Calculated properties

Calculations on triclinic C10H6S2 [P-1] (at 1 GPa) with M05-2X yield a calculated smallest direct gap of 5.607 eV.
With DFT-LDA, we obtain for monoclinic SnGe3Se3Te [Pm] (+3.38% [010]/[100] shear strain) a calculated smallest direct gap of 0.317 eV.
With HSE06 hybrid DFT, we obtain for tetragonal Sr4GeTeSe4 [I4/m] a calculated smallest direct gap of 1.976 eV.
With HSE06 hybrid DFT, we obtain for rhombohedral Cd3Hg2STe4 [R3m] a calculated smallest direct gap of 0.688 eV.
With HSE06+D3, we obtain for C14H8S2 [P21/c] a calculated smallest direct gap of 3.505 eV and a hole mass (harmonic mean over directions) of 2.934 m_e.
With r2SCAN0, we obtain for hexagonal LaAlSiO [P63mc] (at 5 GPa) a calculated smallest direct gap of 2.418 eV.
With HSE06 hybrid DFT, we obtain for trigonal La2Y3LuO9 [P3m1] a calculated smallest direct gap of 5.561 eV.
With HSE06 hybrid DFT, we obtain for moganite (SiO2) (+3% [010]/[001] shear strain) a calculated smallest direct gap of 7.971 eV. As measured, unstrained SiO2 (P42/mnm) has an optical gap of 8.75 eV (single crystal, 290 K, optical absorption threshold).
With TPSSh, we obtain for orthorhombic BaSrAl4S8 [C222] (+2% equibiaxial strain in (100), other strain components zero) a calculated smallest direct gap of 4.857 eV.
With HSE06 hybrid DFT, we obtain for rhombohedral Li2Lu2Pd2SiGe [R3m] a calculated smallest direct gap of 1.156 eV and a hole mass (harmonic mean over directions) of 0.190 m_e.
With DSH, we obtain for cubic SrPtF6 [Fm-3m] (biaxially strained by +3% in the (001) plane) a calculated smallest direct gap of 9.244 eV.
Calculations on orthorhombic Sn3Si5 [Pmm2] with HSE06 hybrid DFT yield a calculated smallest direct gap of 0.428 eV.
With HSE06+D3, we obtain for trigonal HgB2C8N8 [P-3m1] (at 1 GPa) a calculated smallest direct gap of 6.393 eV.
Calculations on hexagonal MoS2 [P-6m2] (biaxially strained by +1.5% in the (0001) plane) with r2SCAN+D3(BJ) yield a calculated smallest direct gap of 1.601 eV.
Calculations on tetragonal XeF2 [I4/mmm] (uniaxial strain ∥ [001]: +0.75%) with DD-PBE0 yield a calculated smallest direct gap of 7.296 eV.
With M05-2X, we obtain for orthorhombic CsKMg2BiSb [Aem2] a calculated smallest direct gap of 3.034 eV.
With HSE06@PBE, we obtain for M-carbon (C) [C2/m] a calculated smallest direct gap of 5.633 eV. In the lab, C (diamond) shows a smallest direct gap of 7.3 eV (E0' transition).
With GW (G₀W₀@r2SCAN), we obtain for monoclinic HfGeN2O [Cc] (-1.5% equibiaxial strain in (001), other strain components zero) a calculated smallest direct gap of 5.017 eV.
With HSE06 hybrid DFT, we obtain for monoclinic Cu2HgSiSeTe3 [Cm] (biaxially strained by +3% in the (100) plane) a calculated smallest direct gap of 0.556 eV.
Calculations on trigonal Be4Zn2Se5Te [P3m1] with r2SCAN meta-GGA yield a calculated smallest direct gap of 2.414 eV.
With HSE06 hybrid DFT, we obtain for tetragonal GaAl4P5 [I-4m2] (at the lattice parameters of GaAl4As5) a calculated smallest direct gap of 2.503 eV, a shear modulus (Hill average) of 48.86 GPa, an elastic constant C11 of 128.1 GPa, an elastic constant C12 of 10.38 GPa, an elastic constant C44 of 58.45 GPa and a Poisson's ratio (Hill average) of 0.183.
With vdW-DF2, we obtain for rhombohedral CaBi2GeO6 [R3] (at the lattice parameters of CaBi2NbO6) a calculated smallest direct gap of 2.648 eV.
With HSE06 hybrid DFT, we obtain for orthorhombic Pb2MgSe3 [Immm] (biaxially strained by +1% in the (001) plane) a calculated smallest direct gap of 1.624 eV, a hole mass (harmonic mean over directions) of 0.211 m_e, an energy relative to the unstrained cell of 1.609 meV/atom and a mean in-plane stress, positive in tension of 0.986 GPa.
Calculations on rhombohedral MgY2HfO6 [R3] with r2SCAN meta-GGA yield a calculated smallest direct gap of 5.424 eV.
With DD-RSH-CAM, we obtain for triclinic Sn6H16O4P2 [P-1] a calculated smallest direct gap of 3.958 eV.
With GW (G₀W₀@r2SCAN), we obtain for Mg2CdZnS4 [P3m1] (+1.2% biaxial strain in the (0001) plane) a calculated smallest direct gap of 3.338 eV.
With DD-r2SCANH, we obtain for trigonal CdAg2C2O6 [P-3] a calculated smallest direct gap of 5.460 eV.
Calculations on Cd2Pb2SeTe3 [Fmm2] (on the lattice of Cd2Hg2SeTe3) with HSE06 hybrid DFT yield a calculated smallest direct gap of 0.695 eV.
With evGW@r2SCAN, we obtain for tetragonal Mg2ZnSe2Te [I-4m2] (+3.38% [100]/[001] shear strain) a calculated smallest direct gap of 3.410 eV.
Calculations on cubic Ba2AlNbO6 [Fm-3m] (biaxially strained by -1% in the (111) plane) with DD-r2SCANH yield a calculated smallest direct gap of 5.271 eV.
With rev-vdW-DF2, we obtain for orthorhombic BrI [Cmcm] (optimized starting from the Cmc2_1 phase) a calculated smallest direct gap of 1.261 eV.
With WC, we obtain for a two-dimensional crystal of Sn2SSe a calculated smallest direct gap of 0.968 eV.